DFT-r2SCAN gives Ni₇As (Fm3̄m) a median-to-maximum ratio of the plasma frequencies along the three principal axes of 1, a solar absorption efficiency of a flat surface of 33 %, a T_vis (daylight, 10 nm thick film) of 19 %, a negative of the ratio of the real to the imaginary part of the permittivity at 532 nm of 0.44, a reflectance at 532 nm of 63 % and a ΔR between polarizations at 532 nm of 0 points.
anisotropic Eliashberg theory in r²SCAN gives Al₃Pd₂La (P6/mmm) a Tc (anisotropic Eliashberg, r2SCAN, any SOC correction included) of 0.8 K.
DFT-r2SCAN predicts that Al₃Ba₃Si₂ (Cmcm) has a spectral width of the hyperbolic region of 0.22 eV, a C*ab of 1, a perceptual lightness L* of 71, a color coordinate a* of 1, a b* of 1 and a lowest principal plasma energy of 1.19 eV.
r²SCAN+rVV10, without spin-orbit coupling, over all directions gives InGeTe₃ (P3̄1m) an average electron effective mass of 0.39 m_e.
r²SCAN+rVV10 predicts that MoZrN₂ (Pnma) has a ρ of 8.16 g cm⁻³, a ΔE vs. competing phases of -38 meV atom⁻¹, a cohesive energy of 6.75 eV atom⁻¹ and a density of states at the Fermi energy of 0.29 per eV per atom.
DFT-r2SCAN predicts that the (110) surface of Ta6Co16Ge7 (Fm-3m) has a specific surface energy of 2.17 J/m².
AMSET (on HSE06's bands) predicts that Ag2BeSnTe4 (I-4) (wavelength: 850, thickness: 800, diameter: 10, bias: 2.8, gap: HSE06, bands: hse06, electron mobility: 1100) (remark: with an input set by hand) has a μp in the photodiode of 131.1 cm²/(V s).
DFT-HSE06 predicts that Ag2HgSiTeS3 (Cm) has a calculated smallest direct gap of 1.33 eV.
DFT-r2SCAN gives orthorhombic Ni₂Si a median-to-maximum ratio of the plasma frequencies along the three principal axes of 0.97, a solar absorption efficiency of a flat surface of 44 %, a T_vis (daylight, 200 nm thick film) of 0.00 %, a negative of the ratio of the real to the imaginary part of the permittivity at 555 nm of 0.07, a reflectance at 555 nm of 51 % and a ΔR between polarizations at 555 nm of 4 points.
r²SCAN+rVV10 predicts that Cu2InAlSe4 (I-4) has an energy of the next band above the CBM at the same k-point, relative to the CBM of 1.48 eV, a minimum VB1–VB2 splitting over states near the VBM of 0.00 eV, a hole effective mass in the lightest direction of 0.91 m_e, a maximum eigenvalue of the hole effective-mass tensor of 1.04 m_e, an abs(Ev↑ − Ev↓) of 0.00 eV and an energy separation to the next band at the valence band maximum of 0.02 eV.
DFT-r2SCAN predicts that Ga₅FeMn₄ (P4/mmm) has a cell volume per atom of 13.8 A^3/atom.
DFT-r2SCAN gives Ag₄Fe₅ (I4/mmm) a ρ of 8.93 g cm⁻³, a ΔE vs. competing phases of 335 meV atom⁻¹, a cohesive energy of 3.53 eV atom⁻¹ and a density of states at the Fermi energy of 0.60 per eV per atom.
Meep, on r²SCAN predicts that Zr5Rh2In4 (Pbam) has a WGP extinction ratio at 365 nm of 30.1 dB and a transmission of the wire grid at 365 nm of 66 %.
DFT-HSE06 predicts that luzonite-type Ga₃InN₄ has a calculated energy band gap of 2.16 eV. When Ga3InN4 (alloy, P63mc) is measured, the band gap is 2.55 eV (film, 105 nm, 295 K, optical transmission).
r²SCAN, intrinsic part, bands filled at 300 K predicts that MoV (Cmmm) has a collinear spin Hall conductivity from r2SCAN with spins parallel to the spin current of 97 ħ/e S/cm and a r2SCAN SHC of -331 ħ/e S/cm.
r²SCANh predicts that SbB₃O₆ (C2) has a total magnetic moment per atom of 0.00 μ_B/atom.